wakefieldite (yttrium orthovanadate), Re_Y center, 1-in-8 replacement / r2SCAN (remark: doubtful) / unit cell dimension a 7.034 angstrom / cell length c 6.356 angstrom / doped-site bond distance d_avg, averaged over the 8 nearest neighbours 2.274 angstrom / ΔV/V (per-atom volumes) -1.526 %
ordered InP0.5Sb0.5 (Ima2) / r2SCAN / unit cell dimension a 8.806 angstrom / b 8.829 angstrom / cell length c 12.47 angstrom
InAl2BP4 (C2), Si_B center, 1-in-6 replacement / r2SCAN / unit cell dimension a 7.666 angstrom / b 10.76 angstrom / cell length c 3.830 angstrom / doped-site bond distance d_avg, averaged over the 4 nearest neighbours 2.380 angstrom / ΔV/V (per-atom volumes) 1.510 %
BaSrZn2SiSn (P3m1) / r2SCAN / unit cell dimension a 4.486 angstrom / cell length c 9.542 angstrom / ρ 5.019 g cm⁻³ / mean nearest-neighbor separation 2.874 angstrom / minimum atomic pair distance r_min 2.590 angstrom
InGa7P8 (I-4m2), Ge substituting for P (next to 4 Ga), 1 in 16 / r2SCAN / unit cell dimension a 7.792 angstrom / cell length c 11.11 angstrom / doped-site bond distance d_avg, averaged over the 4 nearest neighbours 2.432 angstrom / ΔV/V (per-atom volumes) 0.788 %
Y-Co-Cu compound Y6CoCu5 (C2/m), Li_Cu center (site 2 of 3), 1-in-10 replacement / r2SCAN / unit cell dimension a 8.456 angstrom / b 14.63 angstrom / cell length c 4.891 angstrom / doped-site bond distance d_avg, averaged over the 8 nearest neighbours 3.048 angstrom / ΔV/V (per-atom volumes) 1.109 %
palladium nickel sulfide PdNi2S4 (I41/amd) / PBEsol / unit cell dimension a 6.744 angstrom / cell length c 9.535 angstrom
MgCd3SSe3 (Pm), In substituting for Cd (site 1 of 3), 8.33% In / r2SCAN / unit cell dimension a 6.990 angstrom / b 4.283 angstrom / cell length c 7.384 angstrom / doped-site bond distance d_avg, averaged over the 4 nearest neighbours 2.656 angstrom / ΔV/V (per-atom volumes) 1.220 %
Ba-Ca-La-Cu compound BaCa2LaCu (P4/mmm) / PBEsol / unit cell dimension a 5.802 angstrom / cell length c 5.560 angstrom
Fe6CSi2 (P-62m), As_Si center, 1-in-6 replacement / r2SCAN / unit cell dimension a 6.145 angstrom / cell length c 2.908 angstrom / doped-site bond distance d_avg, averaged over the 9 nearest neighbours 2.422 angstrom / ΔV/V (per-atom volumes) 0.993 %
cesium gold cadmium selenide CsAuCdSe2 (C2/m) / r2SCAN / unit cell dimension a 6.779 angstrom / b 14.41 angstrom / cell length c 6.440 angstrom
KNbP2O8 (C2/c) / HSE06 / unit cell dimension a 8.900 angstrom / b 9.188 angstrom / cell length c 9.088 angstrom
Zr4BN2 (Cmcm) / r2SCAN / unit cell dimension a 3.325 angstrom / b 10.74 angstrom / cell length c 11.18 angstrom
Ba-Pt-Zn-Ga compound Ba2PtZn3Ga4 (P-4m2) / r2SCAN / unit cell dimension a 4.531 angstrom / cell length c 10.63 angstrom
magnesium cadmium mercury sulfide Mg3Cd2HgS6 (Cm), Ga_Cd center (site 2 of 2), 1-in-6 replacement / r2SCAN / unit cell dimension a 13.48 angstrom / b 4.101 angstrom / cell length c 11.52 angstrom / doped-site bond distance d_avg, averaged over the 4 nearest neighbours 2.323 angstrom / ΔV/V (per-atom volumes) -0.202 %
KMoPO5Cl (P4/nmm) / r2SCAN / unit cell dimension a 6.457 angstrom / cell length c 7.340 angstrom [observed: a = 6.436, c = 7.271 Å (tetragonal, 293 K, single crystal XRD)]